compound; symmetry; case; functional; estimated energy of the first Ce³⁺ 4f–5d absorption band [eV]
Ba5Si8O21; C2/c; -; PBEsol ΔSCF, scaled to measurement; 3.96
pyrochlore gadolinium hafnate; -; -; PBEsol ΔSCF, scaled to measurement; 3.54
SrHfO3; R-3; -; PBEsol ΔSCF, scaled to measurement; 3.69
HeCa3Al2O6; I4/mmm; -; r²SCAN+U ΔSCF, scaled to measurement; 2.91
Sr3B2S6; C2/c; -; PBEsol ΔSCF, scaled to measurement; 2.81
La4CaSi3O13; P63; -; r²SCAN+U ΔSCF, scaled to measurement; 3.79
KGdC2O6; Pmc21; -; PBEsol ΔSCF, scaled to measurement; 3.59
BaHI (barium hydride iodide); P4/nmm; -; r²SCAN+U ΔSCF, scaled to measurement; 3.20
GaY3O6; Cmc21; -; r²SCAN+U ΔSCF, scaled to measurement; 3.03
Ta2Sr4O9; P-3c1; -; PBEsol ΔSCF, scaled to measurement; 3.03
Gd4Si2O7Se3; I41/amd; -; PBEsol ΔSCF, scaled to measurement; 3.58
SrLu2O4 (strontium lutetium oxide); Pnma; -; PBEsol ΔSCF, scaled to measurement; 2.67
GdB2O4F; P21/c; -; r²SCAN+U ΔSCF, scaled to measurement; 3.70
ZnCa4O5; R-3m; -; PBEsol ΔSCF, scaled to measurement; 2.38
GAG garnet; -; -; PBEsol ΔSCF, scaled to measurement; 2.58
olivine-type Ca2SiSe4; -; -; PBEsol ΔSCF, scaled to measurement; 2.77
Al2SrSe4; Cccm; -; PBEsol ΔSCF, scaled to measurement; 3.24
SrY2O4; Pnma; site: Sr; PBEsol ΔSCF, scaled to measurement; 2.91
Gd3(BO3)2F3; C2/c; -; r²SCAN+U ΔSCF, scaled to measurement; 4.21
Ca3Se2Cl2; R-3m; -; PBEsol ΔSCF, scaled to measurement; 2.88
NaGdS2 (sodium gadolinium sulfide); R-3m; -; PBEsol ΔSCF, scaled to measurement; 2.63
CaSc2O4 (calcium scandium oxide); Pnma; -; r²SCAN+U ΔSCF, scaled to measurement; 2.66
Li2BaS2; P-3m1; -; r²SCAN+U ΔSCF, scaled to measurement; 2.84